MS1 gives CdLaYAl (space group F-43m) an E<sub>f</sub> of -0.4 eV/atom.

PBEsol gives MgHgTe2 (space group P3m1) an E<sub>f</sub> of -0.5 eV/atom.

PET-OMAD-S (machine-learned potential) predicts that ordered Hg<sub>0.75</sub>Zn<sub>0.25</sub>Se<sub>0.25</sub>Te<sub>0.75</sub> (space group R3m, #160) has an E<sub>f</sub> of -0.2 eV/atom.

BEEF-vdW gives lead calcium telluride (Pb<sub>3</sub>CaTe<sub>4</sub>) (space group Cmmm, #65) an E<sub>f</sub> of -0.7 eV/atom.

r2SCAN predicts that calcium tantalum niobium oxide (Ca<sub>2</sub>TaNbO<sub>7</sub>) (space group Cm, #8) has an E<sub>f</sub> of -3.2 eV/atom.

LDA predicts that ordered In<sub>0.5</sub>Al<sub>0.5</sub>P<sub>0.25</sub>Sb<sub>0.75</sub> (space group P-4m2, #115) has an E<sub>f</sub> of -0.1 eV/atom.

PBEsol gives rubidium yttrium bismuth telluride (Rb<sub>2</sub>YBiTe<sub>4</sub>) (space group P2/m, #10) an E<sub>f</sub> of -1.0 eV/atom.

r2SCAN predicts that cesium potassium lanthanum iodide (Cs<sub>2</sub>KLaI<sub>6</sub>) (space group Fm-3m, #225) has an E<sub>f</sub> of -1.9 eV/atom.

r2SCAN predicts that ZrSc<sub>5</sub>Ru<sub>2</sub>Pt<sub>4</sub> intermetallic (space group I4/mmm, #139) has an E<sub>f</sub> of -1.1 eV/atom.

BEEF-vdW predicts that tantalum tungsten titanium carbide (Ta<sub>2</sub>WTiC<sub>4</sub>) (space group Amm2, #38) has an E<sub>f</sub> of -0.2 eV/atom.

rVV10 predicts that SnB<sub>2</sub>O<sub>3</sub>F<sub>2</sub> (space group P31m, #157) has an E<sub>f</sub> of -2.5 eV/atom.

PET-MAD-S 1.6 (machine-learned potential) gives ordered Hf<sub>1.5</sub>Zr<sub>0.25</sub>Ti<sub>0.25</sub>Rh (space group I4mm, #107) an E<sub>f</sub> of -0.6 eV/atom.

HSE06 gives In4Al2NSb5 (space group Pm) an E<sub>f</sub> of 0.0 eV/atom.

HSE06 gives Co2NiPt2Cu (space group I4/mmm) an E<sub>f</sub> of -0.3 eV/atom.

SevenNet-l3i5 (machine-learned potential) gives HfGeO<sub>4</sub> (hafnium germanate) (space group I4<sub>1</sub>/amd, #141) an E<sub>f</sub> of -2.6 eV/atom.

r2SCAN+rVV10 predicts that NiAs-type chromium monoselenide (remark: not the ground state) has an E<sub>f</sub> of -0.7 eV/atom.

HSE06 gives lithium uranium oxide (Li<sub>3</sub>UO<sub>4</sub>) (space group I4/mmm, #139) an E<sub>f</sub> of -2.8 eV/atom.

SevenNet-0 (machine-learned potential) gives MgAuZn<sub>2</sub> intermetallic (space group P4/mmm, #123) an E<sub>f</sub> of -0.3 eV/atom.

PET-OMat-S (machine-learned potential) gives LaRuRh intermetallic (space group Imma, #74) an E<sub>f</sub> of -0.4 eV/atom.

HSE06+D3(BJ) predicts that TaTi<sub>3</sub>S<sub>4</sub>Se<sub>4</sub> (space group P3m1, #156) has an E<sub>f</sub> of -1.2 eV/atom.

SevenNet-0 (machine-learned potential) gives NaRuF6 (space group P312) an E<sub>f</sub> of -2.0 eV/atom.

LDA gives scandium silver gallium sulfide (ScAg<sub>2</sub>GaS<sub>4</sub>) (space group I-4, #82) an E<sub>f</sub> of -0.9 eV/atom.

PBEsol gives Hf<sub>2</sub>CAl (space group R3m, #160) an E<sub>f</sub> of -0.7 eV/atom.

PBEsol+D3(BJ) gives BaSrCa<sub>2</sub>Zn intermetallic (space group P4/mmm, #123) an E<sub>f</sub> of 0.0 eV/atom.

HSE06 gives barium scandium telluride (BaSc<sub>2</sub>Te<sub>4</sub>) (space group Cccm, #66) an E<sub>f</sub> of -1.5 eV/atom.

optPBE-vdW predicts that stannite Cu2HgSnSe4 (space group I-42m) has an E<sub>f</sub> of -0.3 eV/atom.

Measurements on Mg2Si (Fm-3m) find a formation enthalpy of -67 kJ/mol. TM predicts that Mg<sub>2</sub>Si (dimagnesium silicide) (space group P-62m, #189) has an E<sub>f</sub> of -0.1 eV/atom.

PBEsol gives Cs<sub>2</sub>SnCl<sub>2</sub>Br<sub>2</sub> (space group I4/mmm, #139) an E<sub>f</sub> of -1.6 eV/atom.

PBEsol predicts that In<sub>2</sub>SeBr<sub>3</sub>Cl (space group Fmm2, #42) has an E<sub>f</sub> of -0.5 eV/atom.

PET-OMAD-S (machine-learned potential) predicts that Rb<sub>2</sub>HfIBr<sub>5</sub> (space group I4mm, #107) has an E<sub>f</sub> of -1.7 eV/atom.

rev-vdW-DF2 gives CdHg2SSe2 (space group Cmc21) (remark: doubtful: it includes the strain energy of another functional's geometry) an E<sub>f</sub> of -0.3 eV/atom.

PBEsol gives tungsten tantalum silicide (WTaSi<sub>2</sub>) (space group P-6m2, #187) an E<sub>f</sub> of -0.2 eV/atom.